Computed values

DFT-PBEsol run on LiAgBi2O6 (R3) finished: volume per atom = 13.6 Å^3/atom
PBE+D3(BJ) run on Janus PtSSe (P3m1, #156) finished: volume per atom = 18.3 Å^3/atom
PET-OMat-S (machine-learned potential) run on Ti5VC6 (C2/m, #12) finished: volume per atom = 10.0 Å^3/atom
MACE-MPA-0 (machine-learned potential) run on HfSnGe2O8 (C222, #21) finished: volume per atom = 12.6 Å^3/atom
DFT-PBEsol run on Mo4Re (C2/m) finished: volume per atom = 15.2 Å^3/atom
DFT-PBEsol run on LaPt5 (P6/mmm, #191) finished: volume per atom = 18.3 Å^3/atom [experimental value: volume = 18.42 Å³/atom (diffraction)]
SevenNet-l3i5 (machine-learned potential) run on Hf2CN (C2/m) finished: volume per atom = 12.2 Å^3/atom
r²SCAN+D3(BJ) run on CsPbBrCl2 perovskite (P4/mmm, #123) finished: volume per atom = 37.7 Å^3/atom
DFT-PBE run on TiCu2Al (P4mm, #99) finished: volume per atom = 13.9 Å^3/atom [experimental value: TiCu2Al (Fm-3m): volume = 13.66 Å³/atom (diffraction)]
r²SCAN+D3(BJ) run on Mo3Se5Te (Cm) finished: volume per atom = 21.4 Å^3/atom
DFT-PBE run on α-Sr2VO4 (I4/mmm, #139) finished: volume per atom = 13.3 Å^3/atom [experimental value: volume = 13.22 Å³/atom (diffraction)]
DFT-PBEsol run on Cd2SSe (R3m, #160) finished: volume per atom = 26.5 Å^3/atom